C7H5Cl2FN2O3 (P-1): calculated and measured properties

Volume: calculated: r²SCAN+rVV10 10.86 Å³/atom | measured: 11.38 Å³/atom (173 K, diffraction)